Calculated properties

We ran hybrid DFT (HSE06) on Cu2Al2S2TeSe (space group Pm) and found that its E_mix (ref. CuAlSTe and CuAlSSe, both Ama2) is 3.487 meV/atom.

We ran DFT (r2SCAN) on intermetallic NbW4Mo2 (space group Fmm2) and found that its V/N is 16.1 Å3/atom.

We ran HISS on a neutral H interstitial in Sc6Sn2O (space group P-3m1) (27-atom cell) and found that its mean density of states in a window of roughly ±0.4 eV centred on E_F is 0.736 states/eV per atom.

We ran DFT-PBEsol on a neutral palladium-on-bismuth antisite (Pd_Bi) (site 3 of 3) in intermetallic Sr2Pd3AgBi4 (space group P-4m2) (30-atom cell, from the pure elements) and found that its defect formation enthalpy ΔH_f is 1.53 eV.

We ran hybrid DFT (HSE06) on the (001) surface of Sc6Ru5Co (space group Immm) (20.0 Å film) and found that its computed band gap E_g is 0.00 eV.

When InAl5As3Sb3 (space group P3m1) is calculated with DFT-PBEsol, the computed electronic gap between occupied and empty levels is 0.000 eV.

We ran hybrid DFT (HSE06) on a zinc diphosphide(100) slab (space group Pna2_1) (13.8 Å film) and found that its computed lowest direct band-gap energy E_dir is 2.403 eV. When bulk ZnP2 (P41212) is measured, the smallest direct gap is 2.46 eV (optical spectra).

When intermetallic Ba2SrCa (space group R3m) is calculated with SevenNet-l3i5 (machine-learned potential), the elastic stiffness coefficient c44 is 6.13 GPa, the Poisson's ratio from the Hill-averaged bulk and shear moduli is 0.234, the aggregate compressional wave velocity V_P is 2.390 km s⁻¹, the v_t (polycrystal) is 1.408 km s⁻¹ and the elastic Debye temperature θ_D is 121.2 K.

We ran PET-OMat-S (machine-learned potential) on intermetallic Mo2Ni11PdZn2 (space group I4/mmm) and found that its V/N is 11.9 Å3/atom.

We ran DFT (r2SCAN) on Rb2BaCd2SeS3 (space group Cm) and found that its V/N is 32.2 Å3/atom.

We ran vdW-DF3-opt1 on Nb4ZnC2P (space group Amm2) and found that its mean density of states in a window of roughly ±0.4 eV centred on E_F is 0.341 states/eV per atom.

When an isolated sheet of Sn2HfSiO6 (space group R3) (3 layers) is calculated with DFT (r2SCAN) (remark: doubtful), the electron affinity χ is 2.36 eV.

We ran PBEsol+SOC on Cs2CoSiO4 (space group Cmc2_1) and found that its largest local spin magnetic moment μ_spin is 2.455 μB and its maximum absolute m_orb over all atomic sites is 0.183 μB.

When an intermetallic SrAgZn2In(010) slab (space group Imm2) (8.7 Å film) is calculated with DFT (r2SCAN), the mean density of states in a window of roughly ±0.2 eV centred on E_F is 0.442 states/eV per atom.

When stillwellite-type strontium borophosphate (space group P3_221) is calculated with HSE06+BSE, the n(589 nm) with excitonic effects is 1.699.

We ran DFT-PBEsol on cadmium incorporated on the gallium sublattice (Cd_Ga) (next to 4 As) in Ga8P3As3Sb2 (space group Amm2) (1 in 16) and found that its substitution energy E_sub is 0.74 eV.

We ran rVV10 on the (100) surface of IrBiS (space group Pca21) (6.1 Å film) and found that its ionisation energy is 4.64 eV.

When an In2GaPSb2(11-20) slab (space group P3m1) (8.7 Å film) is calculated with WC, the computed band gap E_g is 0.88 eV.

When intermetallic Hf3RuCu2 (space group P4/mmm) is calculated with PET-OMAD-S (machine-learned potential), the E_form is -0.32 eV atom⁻¹.

When a neutral hafnium-on-zirconium antisite (Hf_Zr) (next to 2 C and 4 N) in Hf3Zr3CN3 (space group P1) (30-atom cell, from the pure elements) is calculated with PET-OMAD-S (machine-learned potential), the defect formation enthalpy ΔH_f is 0.11 eV.

We ran PBEsol+D3(BJ) on NaCl-type indium monoarsenide and found that its mean density of states in a window of roughly ±0.4 eV centred on E_F is 0.538 states/eV per atom.

We ran DFT (LDA) on SrCa2Te3 (space group Immm) and found that its orientationally averaged effective hole mass (harmonic average) is 0.297 m_0, its G_H is 26.01 GPa, its VRH-averaged elastic modulus E is 64.83 GPa, its Poisson's ratio from the Hill-averaged bulk and shear moduli is 0.246 and its aggregate compressional wave velocity V_P is 3.999 km s⁻¹.

When a Pb3S2Br2(001) slab (space group C2/m) (7.6 Å film) is calculated with DFT (LDA) (remark: doubtful: it includes the strain energy of another functional's geometry), the surface energy per unit area is 0.10 J/m2.

We ran EAM (force field) on Pt2NiAg (space group R-3m) and found that its lowest optical-branch frequency at the BZ center (negative for an imaginary mode) is 46.84 cm^-1.

When cadmium incorporated on the indium sublattice (Cd_In) in intermetallic Hf6PdIn2 (space group P-62m) (1 in 6) is calculated with PET-OMat-S (machine-learned potential), the substitution energy E_sub is 0.67 eV.

When an isolated sheet of Hf2Ta2S4Te3Se is calculated with DFT (r2SCAN) (remark: doubtful), the work function φ is 4.82 eV.

When the (11-20) surface of Ti2AgCu3 (space group P3m1) (4.0 Å film) is calculated with vdW-DF2, the computed band gap E_g is 0.00 eV.

We ran hybrid DFT (HSE06) on the (110) surface plane of lanthanum yttrium nickel germanide (LaYNi2Ge4) (space group Amm2) (4.4 Å film) and found that its computed band gap E_g is 0.00 eV.

When In substituting for Ga (2-fold site) in FeGa5 (space group I4/mcm) (1 in 20) is calculated with PBEsol+SOC (remark: doubtful), the total magnetic moment per cell is 2.123 μB and the largest local spin magnetic moment μ_spin is 0.761 μB.

We ran optB88-vdW on a neutral W vacancy (site 1 of 3) in W3Si5C8 (space group Pm) (64-atom cell) (remark: doubtful: the result may owe much to the strain of another method's geometry) and found that its mean density of states in a window of roughly ±0.4 eV centred on E_F is 0.281 states/eV per atom.

We ran r2SCAN+rVV10 on tantalum incorporated on the niobium sublattice (Ta_Nb) in niobium vanadium indium carbide (NbVInC) (space group P-3m1) (1 in 8) and found that its mean density of states in a window of roughly ±0.4 eV centred on E_F is 0.548 states/eV per atom.

When Sn substituting for Ge (12-fold site) in Ta8Ge5 (space group R-3m) (1 in 10) is calculated with DFT-PBEsol, the substitution energy E_sub is 1.28 eV.